Simulation summary

Within GFN1-xTB (tight binding), Co4GeSi3 in R3 is found to have a volume of 11.6 A^3/atom.
Within PBEsol, rutile TiO2 in P42/mnm is found to have a calculated minimum direct energy gap of 1.863 eV. Experiment gives it a smallest direct gap of 3.2 eV (rutile).
Li2CuAlAs2 in R3m was studied in PET-OMat-S (machine-learned potential), where its volume equals 17.2 A^3/atom.
Within B3PW91, Al3PAsSb in P3m1 is found to have a calculated bandgap energy of 1.56 eV.
GeTe3S in Cm was studied in rev-vdW-DF2, where its calculated bandgap energy equals 0.00 eV.
rock-salt VN in Fm-3m was studied in r²SCAN, where its volume equals 8.7 A^3/atom. In the lab, it shows a volume of 8.77 Å³/atom (diffraction).
CaPb3 in Pm-3m was studied in LDA, where its E_form equals -0.40 eV atom⁻¹.
Within HSE06@PBE, ordered W0.5Mo0.5Te2 in P-6m2 is found to have a calculated bandgap energy of 1.00 eV.